Simulation summary

HfVNbN3 (space group Imm2) (at 16 GPa) was studied in PBEsol, where its V/N equals 9.8 Å³ per atom.
Within PBEsol, Cu2O (space group Pn-3m) (+1.2% biaxial strain in the (001) plane) is found to have a V/N of 12.8 Å³ per atom. In the lab, unstrained Cu2O (Pn-3m) shows a volume of 12.97 Å³/atom (diffraction).
Within PBEsol, Sn9Si7 (space group Cmm2) (+1.6% biaxial strain in the (001) plane) is found to have a V/N of 28.1 Å³ per atom.
platinum silicide (space group P2_13) was studied in MACE-MPA-0 (machine-learned potential), where its V/N equals 14.8 Å³ per atom. Experimentally, PtSi (Pnma) has a volume of 14.79 Å³/atom (diffraction).
Within PBE, HfSiN2 (space group P4/mmm) is found to have a V/N of 11.2 Å³ per atom.
Within r2SCAN+rVV10, ZrTiS4 (space group P2_12_12) is found to have a V/N of 20.6 Å³ per atom.
Within GFN1-xTB (tight binding), In2GaAlN4 (space group Fmm2) is found to have a V/N of 14.8 Å³ per atom.
TaMoSe2Te2 (space group P-6m2) (uniaxial strain ε = +2.4% along [1-100]) was studied in optB88-vdW, where its V/N equals 25.2 Å³ per atom.
CoRh4Al5 (space group P4/m) (external pressure of 10 GPa) was studied in MACE-MPA-0 (machine-learned potential), where its V/N equals 12.6 Å³ per atom.
Within PET-MAD-S 1.6+D3(BJ) (machine-learned potential), LuYAl2O6 (space group R32) ((0001) biaxial strain, ε = -2%) is found to have a V/N of 9.6 Å³ per atom.
GaAl2BAs4 (space group Cm) was studied in LDA, where its V/N equals 19.9 Å³ per atom.
Within PW91, AuNi2Sn (space group P-6m2) is found to have a V/N of 16.9 Å³ per atom.